Computed values

Task: estimate the DFT (r2SCAN) result for orthorhombic NbMo2 (Cmcm, No. 63) (at 2 GPa).
Answer: unit-cell edge length a 3.186 Å, b-axis length 13.58 Å, lattice parameter c 4.500 Å, mass per unit volume 9.720 g/cm^3, average distance from each atom to its closest neighbor 2.718 Å and minimum first-shell coordination distance d_min of Nb 2.757 Å

Q: What does DFT (r2SCAN) give for MAX-phase Mo2GaC?
A: The unit-cell edge length a is 3.055 Å, the lattice parameter c is 13.09 Å, the mass per unit volume is 8.586 g/cm^3, the average distance from each atom to its closest neighbor is 2.273 Å, the minimum first-shell coordination distance d_min of Ga is 2.748 Å and the distance from Ga to its farthest first-shell neighbor is 3.055 Å.
When Mo2GaC (P63/mmc) is measured, a = 3.01, c = 13.18 Å (MAX phase) and the density is 8.79 g/cm³ (theoretical density from lattice parameters).

Task: estimate the DFT (r2SCAN) result for hexagonal NbAu2 (P6/mmm, No. 191).
Answer: unit-cell edge length a 4.661 Å, lattice parameter c 2.744 Å, mass per unit volume 15.66 g/cm^3, average distance from each atom to its closest neighbor 2.709 Å and Nb–neighbour distance averaged over the 14 closest atoms 2.981 Å
As measured, it has a = 4.61, c = 2.72 Å (diffraction).

Task: estimate the hybrid DFT (HSE06) result for tetragonal SrLi2SiTe4 (I-42m, No. 121).
Answer: unit-cell edge length a 7.454 Å, lattice parameter c 8.641 Å, mass per unit volume 4.427 g/cm^3, average distance from each atom to its closest neighbor 2.705 Å, minimum first-shell coordination distance d_min of Sr 3.517 Å and distance from Sr to its farthest first-shell neighbor 3.548 Å